Crystal & Symmetry & System & Theory & Remark & Result & experiment \\
\hline
FePdS₂ & P6̄m2, #187 & uniaxial strain ε = -2% along [0001] & GGA-PBEsol & - & volume 15 Å³ per atom & - \\
Sc3S2 & R-3m & -1.5% biaxial strain in the (10-10) plane & PET-OMAD-S (machine-learned potential) & - & volume 19 Å³ per atom & - \\
PAt3 & R-3 & -0.75% biaxial strain in the (0001) plane & TASK & - & hole mass (harmonic mean over directions) 0.771 m_e & - \\
Mo₂OsTe₄ & P1̄, #2 & - & GGA-PBEsol & - & volume 25 Å³ per atom & - \\
Cu₃SbSe₄ & I4̄2m, #121 & under biaxial strain of -2.25% in the (110) plane & LDA & - & density of states within about 0.2 eV of the Fermi level 0.310 states/eV per atom & - \\
SrNiGe₂ & Cmcm, #63 & - & r²SCAN & - & density of states within about 0.2 eV of the Fermi level 0.492 states/eV per atom & - \\
La₂Se₂HF & P6̄m2, #187 & - & LDA & - & volume 19 Å³ per atom & - \\
NiVO4 & P2/c & at 1.5 GPa & PBEsol+DMFT & - & largest lasting moment of a d shell in the paramagnet 0.814 μB; largest instantaneous moment of a d shell 1.400 μB; mass enhancement of the quasiparticles 2.733 & - \\
TiSOCl₆ & P1̄, #2 & 1 GPa & PET-OMAD-S+D3(BJ) (machine-learned potential) & - & volume 21 Å³ per atom & - \\
beta-arsenic telluride & R3̄m, #166 & under biaxial strain of +0.75% in the (0001) plane & PET-OMat-S+D3(BJ) (machine-learned potential) & - & energy relative to the unstrained cell 0.652 meV/atom; mean in-plane stress, positive in tension 0.489 GPa & - \\
Zr₂MoGe₂ & P4/mbm, #127 & - & revTPSS & doubtful: it includes the strain energy of another functional's geometry & energy of formation -0.8 eV per atom & - \\
trigonal barium disilicide & P3̄m1, #164 & under biaxial strain of +0.75% in the (112̄0) plane & GGA-PBEsol & - & volume 25 Å³ per atom & unstrained BaSi2 (P-3m1): volume 25.20 Å³/atom (diffraction) \\
TiPdNi₂Ge₂ & P4mm, #99 & - & PBEsol+SOC & - & density of states within about 0.2 eV of the Fermi level 1.105 states/eV per atom; largest spin moment on one atom 0.002 μB & - \\
Mn₂CrSe₆ & C2/m, #12 & - & LDA & doubtful: it includes the strain energy of another functional's geometry & energy of formation -0.4 eV per atom & - \\
VRu₅ZrN₇ & R3m, #160 & lattice fixed to that of VTi₅ZrN₇ & r2SCAN+rVV10 & - & calculated band gap 0.0 eV & - \\
alpha-calcium fluoride & - & uniaxial strain ε = +1% along [111] & r²SCAN & - & mean electron mass 0.56 electron masses & - \\
SrMnAs & P4/nmm & at 4.5 GPa & HSE & doubtful: it relaxed to a cell whose proportions differ from the given one's by over 8% & transverse speed of sound in a polycrystal 2.767 km/s; elastic Debye temperature 324.0 K & - \\
TiCo6Si5 & Cmmm & at 6 GPa & PBEsol+DMFT & - & largest lasting moment of a d shell in the paramagnet 0.202 μB; largest instantaneous moment of a d shell 1.584 μB; mass enhancement of the quasiparticles 1.363 & - \\
CsCl-type calcium oxide & - & - & AFQMC & - & cohesive energy 4.997 eV/atom & CaO (cubic, Fm-3m): cohesive energy 5.5045 eV per atom (0 K) \\
Co3GaAl2 & P4/mmm & - & r²SCAN & - & lattice constant a 2.831 Å; lattice constant c 8.473 Å; density 7.350 g/cm³; mean distance to the nearest neighbour 2.448 Å & - \\
CdZnTiSe₄ & I4̄, #82 & - & HSE & - & density 4.784 g/cm³; mean distance to the nearest neighbour 2.442 Å; lattice constant a 5.793 Å; lattice constant c 11.20 Å; mean distance from the Ti site to its 4 nearest neighbours 2.391 Å & - \\
RaMnSO6 & P312 & at 6 GPa & r²SCAN & - & largest spin moment on one atom 2.768 μB & - \\
PtFeNi4 & Pmmm & - & MS-PBEl & - & net moment 1.0 μB per atom & - \\
Zr₄Ir₂Co & R3̄m, #166 & - & PET-OMat-S (machine-learned potential) & - & elastic constant C44 40.53 GPa; Poisson's ratio (Hill average) 0.394; longitudinal speed of sound in a polycrystal 4.472 km/s; transverse speed of sound in a polycrystal 1.873 km/s; elastic Debye temperature 235.0 K & - \\
mu-Ta₇Co₆ & - & - & EAM (force field) & - & volume 15 Å³ per atom & - \\
chalcopyrite silver indium sulfide & - & under biaxial strain of +1.5% in the (001) plane & PET-OMAD-S (machine-learned potential) & - & energy relative to the unstrained cell 1.354 meV/atom; mean in-plane stress, positive in tension 0.611 GPa & - \\
rhombohedral sulfur & R3̄, #148 & 1 GPa & r²SCAN & - & hole mass (harmonic mean over directions) 2.476 m_e & - \\
InGa₄AlN₆ & Pmm2, #25 & - & GGA-PBEsol & - & mean electron mass 0.16 electron masses & - \\
CdMg₅ & P6̄2m, #189 & - & PET-MAD-S 1.6 (machine-learned potential) & - & bulk modulus 41 GPa & - \\
BaWPO₆ & P312, #149 & - & N12 & without LO-TO splitting & top optical phonon 801 cm⁻¹ & - \\
β-acetonitrile (C₂H₃N) & Cmc2₁, #36 & - & PET-OMat-S+D3(BJ) (machine-learned potential) & - & volume 10 Å³ per atom & volume 10.74 Å³/atom (206 K, diffraction) \\
Co3Pt2Cu & C2/m & -0.75% biaxial strain in the (001) plane & r²SCAN & - & lattice constant a 8.395 Å; lattice constant b 2.651 Å; lattice constant c 7.384 Å; density 13.85 g/cm³; mean distance to the nearest neighbour 2.503 Å; shortest distance from Pt to its first shell of neighbours 2.585 Å & - \\